Crystal	Symmetry	System	measured	Functional	Remark	Result
SnSi4C3Ge2	P3m1	-	-	PET-OMAD-S (machine-learned potential)	-	elastic constant C44 58.80 GPa
Sr2CuO2I2	I4/mmm	sheet, 1 layer	-	PBE+D3(BJ)	doubtful	density of states within about 0.2 eV of the Fermi level 0.140 states/eV per atom
wurtzite cadmium sulphide(11-20) surface	-	10.5 Å film	-	SCAN	doubtful: it includes the strain energy of another functional's geometry	surface energy 0.43 J/m²
TiC2O6	C222	-	-	PBE	-	mean distance from C to its 4 nearest neighbours 1.398 Å
PtFeNi6	Fm-3m	-	-	revPBE	-	calculated band gap 0.00 eV
TaMoS3Se	P3m1	neutral molybdenum on the tantalum site, 24-atom cell, from the pure elements	-	PET-OMat-S (machine-learned potential)	doubtful: it includes the strain energy of another functional's geometry	formation energy 0.46 eV
In4AlP3As2(010) surface	Cm	8.3 Å film	-	LDA	-	electron affinity 4.23 eV
K5Sr2As3	I4/mmm	-	-	PBEsol	without LO-TO splitting	highest zone-center phonon frequency 156 cm⁻¹
hcp Co	P63/mmc	(0001) surface, 5.9 Å film	-	PBEsol	-	net magnetic moment 1.71 μB per atom
Hf3TaNb2C6	P-3m1	neutral hafnium-site vacancy (site 2 of 2), 36-atom cell	-	PBE	-	mean outward shift of the defect site's first shell of neighbours 0.069 Å; largest shift of a host atom 0.070 Å
Nb2AlC MAX phase	P63/mmc	-	-	PBEsol	doubtful: it includes the strain energy of another functional's geometry	formation energy -0.60 eV per atom
MoCo2B4(100) surface	Immm	6.0 Å film	-	LDA	-	work function 5.53 eV
SiC (silicon carbide)	P3m1	antimony-for-silicon substitution (site 2 of 5), 1 in 20	undoped SiC (4H, P63mc): band gap = 3.26 eV (300 K)	PBEsol	-	calculated widest gap near the Fermi level 1.613 eV; calculated gap between filled and empty levels 0.000 eV
WC-type niobium mononitride	-	neutral niobium-site vacancy, 36-atom cell	-	PBE	doubtful	density of states within about 0.4 eV of the Fermi level 0.198 states/eV per atom
ZrNbN2	P-6m2	carbon-for-nitrogen substitution, 1 in 18	-	MACE-MPA-0 (machine-learned potential)	-	substitution energy 1.49 eV
InGaAlAs3	Cm	-	-	PBE	-	bulk modulus 58 GPa
ferruccite (sodium fluoroborate)	-	(001)-oriented surface, 3.5 Å film	-	r2SCAN	-	calculated smallest direct gap 8.853 eV
MnP-type nickel monosilicide(110) surface	-	8.4 Å film	-	vdW-DF2	-	density of states within about 0.2 eV of the Fermi level 0.379 states/eV per atom
antiferrodistortive STO	-	nickel-for-titanium substitution, 1 in 8	-	AM05	doubtful: it includes the strain energy of another functional's geometry	substitution energy 8.07 eV
In3GaAs4	P-43m	Pb substituting for Ga, 1 in 4	-	PBE	-	lattice constant a 6.135 Å; mean distance from the doped site to its 4 nearest neighbours 2.819 Å; change in volume per atom 2.711 %
In2GaPAs2(11-20) surface	P3m1	6.3 Å film	-	HSE06	-	electron affinity 4.33 eV
PbAs2O6	P-31m	tin-for-arsenic substitution, 1 in 6	-	PBE	doubtful: it includes the strain energy of another functional's geometry	substitution energy 0.12 eV
LaFe2Ge2	I4/mmm	-	-	PBE	-	volume 17.5 Å³ per atom
CaAg	Cmcm	-	-	LDA	-	density of states within about 0.2 eV of the Fermi level 0.555 states/eV per atom; mean Fermi velocity 5.356 10⁵ m/s
Ruddlesden-Popper Ba2PbO4	I4/mmm	F substituting for O (2-fold site), 25% F	-	PBE	doubtful	net spin moment of the cell 0.167 μB; largest spin moment on one atom 0.041 μB
Cu2O (copper(I) oxide)	P42/nnm	neutral oxygen-site vacancy, under +0.8% of biaxial strain in the (001) plane, 24-atom cell	undoped Cu2O (cuprite, Pn-3m): band gap = 2.17 eV (single crystal, 1.2 K, optical absorption)	HSE06	-	calculated widest gap near the Fermi level 2.169 eV; calculated gap between filled and empty levels 2.169 eV
BiSb3S3Te3	Cm	sheet, 2 layers	-	PET-MAD-S 1.6+D3(BJ) (machine-learned potential)	-	cleavage energy 0.35 J/m²
Ca2Y2CAs2(11-20) surface	P-6m2	4.2 Å film	-	PBEsol	-	calculated band gap 0.16 eV
alpha-Bi2SeO5	-	neutral oxygen-site vacancy (site 1 of 6), 32-atom cell	-	B3LYP	-	calculated widest gap near the Fermi level 2.912 eV; calculated gap between filled and empty levels 2.912 eV
TiNbRu2(110) surface	Fm-3m	4.4 Å film	-	PBEsol	-	work function 4.38 eV
Fe2CoMn	P4/mmm	(110) surface, 7.8 Å film	-	PBEsol	-	surface energy 2.96 J/m²
In3GaTe4	P3m1	lead-for-indium substitution (site 2 of 3), 1 in 12	-	PBE+D3(BJ)	doubtful: the moment doesn't fit the electron count, so bands are partly filled on this k-mesh	calculated gap between filled and empty levels 0.000 eV